Computed values

Cu (Fm-3m) (-2.4% biaxial strain in the (001) plane) was studied in vdW-DF-cx, where its atomic volume equals 11.2 Å^3/atom. As measured, unstrained Cu (Fm-3m) has a volume of 11.81 Å³/atom (diffraction).

Within DFT (r2SCAN), fluorite-type platinum dialuminide (No. 225) ((110)-plane biaxial strain: +0.8%) is found to have an atomic volume of 17.3 Å^3/atom. When unstrained PtAl2 (Fm-3m) is measured, the volume is 17.20 Å³/atom (diffraction).